compound; space group; system; functional; result; lab value
LaMgSiO4F; C2/c; -; r2SCAN+U ΔSCF; Stokes shift of Ce(III) luminescence 0.37 eV; -
barium cobalt nitride BaCo3N2; P-3m1; -; DFT-r2SCAN; "crystallographic density D_x 5.32 g/cc; E_hull (compound itself excluded from the hull) 208 meV atom⁻¹; E_coh per atom 4.43 eV/atom; density of states at the Fermi energy 0.63 per eV per atom"; -
tungsten oxide WO3; P1; -; DFT-r2SCAN; bulk modulus K 39 GPa; WO3 (P21/c): bulk modulus 27 GPa
Ce7Y2Pt2Pa2O24; Imm2; -; DFT-r2SCAN; enthalpy of formation -3.43 eV/atom; -
gallium oxide Ga2O3; R-3m; -; r2SCAN+rVV10; "crystallographic density D_x 5.61 g/cc; E_hull (compound itself excluded from the hull) 170 meV atom⁻¹; E_coh per atom 4.90 eV/atom"; "Ga2O3 (C2/m): cohesive energy 4.94 eV per atom (heats of formation); Ga2O3 (α, R-3c): density 6.4 g/cm³"
lanthanum yttrium oxide La5Y3O12; I2_12_12_1; -; DFT-HSE06; enthalpy of formation -3.58 eV/atom; -
GaAl(BO3)2; P2/c; -; DFT-r2SCAN; volume 8.2 Å3/atom; -
rubidium copper protactinium sulfide RbCu2PaS4; C2/m; -; DD-r2SCANH with spin-orbit coupling; bandgap difference (lowest direct − fundamental, DD-r2SCANH) 0.22 eV; -
calcium tungsten oxide Ca9W2O9; P4/nmm; (113) facet; DFT-r2SCAN; work function 1.52 eV; -
Si40C39; I-4; -; DFT-r2SCAN; "crystallographic density D_x 3.21 g/cc; E_hull (compound itself excluded from the hull) 54 meV atom⁻¹; E_coh per atom 6.36 eV/atom"; -
NiP; Pbca; compare: mixture; DFT (LDA); "volume in the local-density approximation 11.95 Å3/atom; LDA formation energy -0.564 eV/atom"; volume 12.72 Å³/atom (diffraction)
Ca-Au-Bi compound Ca2AuBi; Fm-3m; -; DFT-r2SCAN; net magnetization 0.00 μB/atom; -
SbTe2F6; P-1; H in an interstitial position (H(i)); r2SCAN+rVV10, against HSE06's band edges; formation energy of H_i⁺ at the VBM 0.20 eV; -
GeSi15C16; Pm; -; r2SCAN+rVV10; "crystallographic density D_x 3.42 g/cc; E_hull (compound itself excluded from the hull) 26 meV atom⁻¹; E_coh per atom 6.52 eV/atom"; -
NbFeSn; F-43m; (111) surface; DFT-r2SCAN; γ_surf 1.91 J/m2; -
CaFe2Ni3; P6/mmm; -; DFT-PBEsol; "crystallographic density D_x 6.63 g/cc; E_hull (compound itself excluded from the hull) 106 meV atom⁻¹; density of states at the Fermi energy 0.61 per eV per atom"; -